Formation energy: calculated and measured

Na4SiO4 (P-1). Calculations give -2.38 eV/atom with a learned potential, on a structure that the potential relaxed and DFT didn't, by a learned potential, on a structure that it relaxed and DFT didn't. Experiment gives -2100 kJ/mol, or -2.42 eV/atom (formation enthalpy, 298 K, Kubaschewski's thermochemical tables), -490.3 kcal/mol, or -2.362 eV/atom (formation enthalpy, single crystal, 298 K) and -503.5 kcal/mol, or -2.426 eV/atom (formation enthalpy, 298 K).

YAg2 (I4/mmm). Calculations give -0.328 eV/atom with hybrid DFT (HSE06), -0.353 eV/atom with DFT-PBEsol and -0.332 eV/atom with PBE0. Measurements give -79.8 kJ/mol, or -0.2757 eV/atom (formation enthalpy, high-temperature direct synthesis calorimetry).

Tb2O2S (P-3m1). Calculations give -3.197 eV/atom with DFT-PBEsol, -3.594 eV/atom with r²SCAN+rVV10 and -3.537 eV/atom with DFT (r2SCAN). Measurements give -1763 kJ/mol, or -3.654 eV/atom (formation enthalpy, powder, average of compiled experimental values).

grossite (CaAl4O7). Calculations give -3.316 eV/atom with DFT (r2SCAN), -3.079 eV/atom with DFT-PBEsol and -3.188 eV/atom with PBE0. In the lab it is -4023.8 kJ/mol, or -3.4753 eV/atom (formation enthalpy, 298 K), -3999.1 kJ/mol, or -3.454 eV/atom (formation enthalpy, 298 K) and -4004 kJ/mol, or -3.458 eV/atom (formation enthalpy, 298 K).

demicheleite-(Br) (BiSBr) (Pnma). Calculations give -0.586 eV/atom with PBE0, -0.565 eV/atom with DFT-PBEsol and -0.642 eV/atom with DFT (r2SCAN). Measurements give -168 kJ/mol, or -0.581 eV per atom (formation enthalpy, give or take 0.02, at 298 K, from decomposition pressures) and -168.2 kJ/mol, or -0.5811 eV/atom (formation enthalpy, powder, 298 K, decomposition pressure measurements).

Mn5Al8 (R3m). Calculations give -0.21 eV/atom with PET-OMat-S (machine-learned potential). Experiment gives -40.8 kcal/mol, or -0.136 eV/atom (formation enthalpy, 298 K).

MoCl2 (Cmce). Calculations give -0.84 eV/atom with r²SCAN+U+rVV10. In the lab it is -67.4 kcal/mol, or -0.974 eV/atom (formation enthalpy, 298 K), -289 kJ/mol, or -0.998 eV/atom (formation enthalpy), -288.6 kJ/mol, or -0.997 eV/atom (formation enthalpy, 298 K) and -285.8 kJ/mol, or -0.9874 eV/atom (formation enthalpy, 298.15 K).

Ag3AsSe3 (R3c). Calculations give -0.04 eV/atom with DFT-PBEsol, -0.136 eV/atom with DFT (r2SCAN) and -0.096 eV/atom with DFT-PBE. Experiment gives -102 kJ/mol, or -0.151 eV per atom (formation enthalpy, at 298 K, by electromotive force measurements) and -101.8 kJ/mol, or -0.1507 eV/atom (formation enthalpy, powder, 298 K, EMF with solid electrolyte).

beta-V2N. Calculations give -1.09 eV/atom with hybrid DFT (HSE06), -1.289 eV/atom with DFT (LDA) and -1.144 eV/atom with DFT-PBE. Measurements give -264.5 kJ/mol, or -0.9138 eV/atom (formation enthalpy, 298 K).

zinc-blende CdS. Calculations give -0.807 eV/atom with DFT (r2SCAN), -0.636 eV/atom with DFT-PBEsol and -0.784 eV/atom with PBE0. In the lab it is -147.6 kJ/mol, or -0.7651 eV/atom (formation enthalpy, powder, 298 K, oxide melt drop solution calorimetry) and -148 kJ/mol, or -0.765 eV per atom (formation enthalpy, give or take 0.022, at 298 K, by oxide melt solution calorimetry).

tetragonal SrC2 (I4/mmm). Calculations give 0.095 eV/atom with DFT-PBEsol, -0.01 eV/atom with hybrid DFT (HSE06) and -0.031 eV/atom with PBE0. In the lab it is -18 kcal/mol, or -0.26 eV/atom (formation enthalpy, 298 K).

hexagonal La(OH)3 (P63/m). Calculations give -1.951 eV/atom with DFT-PBE, -2.231 eV/atom with DFT (LDA) and -2.02 eV/atom with hybrid DFT (HSE06). Measurements give -1410 kJ/mol, or -2.0877 eV/atom (formation enthalpy, 298.15 K), -1416 kJ/mol, or -2.096 eV/atom (formation enthalpy, powder, 298.15 K, solution calorimetry), -345 kcal/mol, or -2.137 eV/atom (formation enthalpy) and -1408.7 kJ/mol, or -2.0857 eV/atom (formation enthalpy, 298 K).